DFT results

Compound, Space group, Theory, Cell volume per atom [Å³ per atom], observed
Mg3Pt2Ge3, #63, DFT (r2SCAN), 17.8, -
SrZnInGa2, Imm2, DFT (r2SCAN), 22.2, -
RhPd9Cu2, #123, DFT (r2SCAN), 14.4, -
strontium hafnium sulfide, #148, r²SCAN+rVV10, 25.0, -
ScCr2Al4, #139, DFT (r2SCAN), 16.1, -
AgAu6In, Amm2, DFT (r2SCAN), 17.9, -
YSnS, #129, DFT (r2SCAN), 23.8, -
Zr8Co2IrCu, #21, DFT (r2SCAN), 19.1, -
Am3TaO6, #14, DFT (r2SCAN), 14.6, -
SrTiRuP2, I-4m2, DFT (r2SCAN), 19.2, -
Li6CrCl8, #139, r²SCAN+U, 18.1, -
Ni2Mn3O8, #12, r²SCAN+U, 10.0, -
C2H2BClF3N, #2, r²SCAN+rVV10, 11.8, "volume 12.98 Å³/atom (173 K, diffraction)"
Ca3Cu2In4, #12, DFT (r2SCAN), 24.1, -
Y4Ni3Al16, #123, DFT (r2SCAN), 17.5, -
Cr4OF11, #1, r²SCAN+U, 11.5, -